Simulation summary

Crystal	Space group	Method	Remark	Magnetization M [μB per atom]	experiment
Ca4AuZn3	Pmm2	r2SCAN	-	0.00	-
orthorhombic TiPdGe	Pnma	r2SCAN	-	0.00	-
CrTi15N8	Imm2	r2SCAN	-	0.00	-
tetragonal Zn₂SiS₄	I4̄	r2SCAN	-	0.00	-
spinel Cu₂GeO₄	I4₁/amd	r²SCAN+U	-	0.00	-
rhombohedral NaGdS₂	R3̄m	r²SCAN+rVV10	-	0.00	saturation moment per atom = 1.8 μB (powder, 0.5 K, SQUID magnetometry)
tetragonal GdTaGe	P4/nmm	r2SCAN	-	2.57	-
ericlaxmanite (Cu₄O(AsO₄)₂)	-	r2SCAN	-	0.00	-
cubic Sc₃AlO	Pm3̄m	r2SCAN	-	0.00	-
orthorhombic Fe₅B₂	Cmmm	r2SCAN	-	1.74	-
cubic Cd₂Nb₂O₇	Fd3̄m	r2SCAN	-	0.00	-
tetragonal V₂Ru₃In	P4/mmm	r2SCAN	the magnetic order is undecided	0.12	-
parkerite-type Rh₃Bi₂S₂	-	r²SCAN+rVV10	-	0.00	-
monoclinic CaNi(SO₄)₂	C2/m	r²SCAN+U	-	0.00	-
Li23CuMn4Cl32	C2/m	r²SCAN+U	the magnetic order is undecided	0.00	-
orthorhombic BeGeN₂	Pna2₁	r²SCAN+rVV10	-	0.00	-